SCAN predicts that MoAg (Cmmm) has an average DOS within approximately ±0.2 eV of the Fermi level of 0.642 states/eV per atom.
DFT (r2SCAN) gives Al₂Ga₃InN₆ (P4̄m2) an orientationally averaged electronic relative permittivity εr,∞ of 5.526.
PBE+D3(BJ) gives Ga3AlAs4 (P1) (Cm order with 42% unlike pairs) (remark: doubtful: it includes the strain energy of another functional's geometry) an energy relative to the ordered Pm structure of -0.027 meV/atom.
SevenNet-0+D3(BJ) (machine-learned potential) predicts that ordered BiTe₀.₅Se₀.₅ (P3m1) has a mean atomic volume of 31.4 Å^3/atom.
DFT (r2SCAN) gives ordered CdS₀.₅Se₀.₅ (C2) a mass density of 5.139 g/cm³, a mean nearest-neighbour (NN) spacing of 2.578 Å, an a of 8.503 Å, a length of lattice vector b of 24.01 Å, a c of 6.013 Å and a cell angle beta (conventional cell) of 135.0 °.
As measured, WS2 (P63/mmc) has a Young's modulus of 302.4 GPa (monolayer). rev-vdW-DF2 gives 2H-WS2 (P63/mmc) a Voigt–Reuss–Hill shear modulus of 43.56 GPa, a Hill-averaged Young's modulus of 105.1 GPa, a second-order elastic constant C11 of 243.9 GPa, a second-order elastic constant C12 of 53.67 GPa and a second-order elastic constant C13 of 10.76 GPa.
PW91+U gives GeSiO4 (Cmmm) a mean atomic volume of 8.9 Å^3/atom.
DFT (PBE) gives TaNbSb2 (Cm) a calculated Eg of 0.00 eV.
In the lab, SiO2 (P3121) shows a formation enthalpy of -910.94 kJ/mol (alpha quartz). PBE+D3(BJ) predicts that alpha-quartz silicon dioxide has a formation energy per atom of -2.83 eV per atom.
DFT (PBEsol) predicts that Ni20B6Sn3 (Fm-3m) (+3% uniaxial strain along [111]) has a calculated Eg of 0.00 eV.
hybrid DFT (HSE06) predicts that a sheet of manganese diiodide (MnI₂) has an E_vac − E_CBM of 3.18 eV.
DFT (PBE) predicts that HgCd₂MgSe₄ (Amm2) (remark: without LO-TO splitting) has a highest optical phonon frequency at Γ of 263 cm-1.
Experimentally, Pb2CrO5 (C2/m) has a band gap of 2.2 eV (film, spectral photoconductivity). hybrid DFT (HSE06) predicts that Pb₂CrO₅ (C2/m) (uniaxial [100] strain of +0.8%) has a calculated Eg of 2.70 eV.
PET-OMat-S (machine-learned potential) predicts that IrVSi (P6̄2m) has a second-order elastic constant C44 of 92.55 GPa, a polycrystalline Poisson's ratio ν (Hill average) of 0.315, a polycrystalline longitudinal sound velocity of 5.399 km s⁻¹, a polycrystalline transverse sound velocity of 2.806 km s⁻¹ and a Debye characteristic temperature from elastic data of 387.9 K.
DFT (PBEsol) gives Ga2S2Te (I41md) (+3.6% biaxial strain in the (001) plane, other dimensions held) a lowest zone-centre optic mode frequency (negative when imaginary) of 40.38 cm-1, an orientationally averaged electronic relative permittivity εr,∞ of 6.413, a long-wavelength index of refraction (isotropic average) of 2.533 and an optical anisotropy Δn (ne − no) of -0.135.
DFT (PBEsol) gives hexagonal Laves phase Fe₂Sc (biaxial ε∥ = -1%, (0001) plane) a lattice strain perpendicular to the (0001) planes of 0.601 %.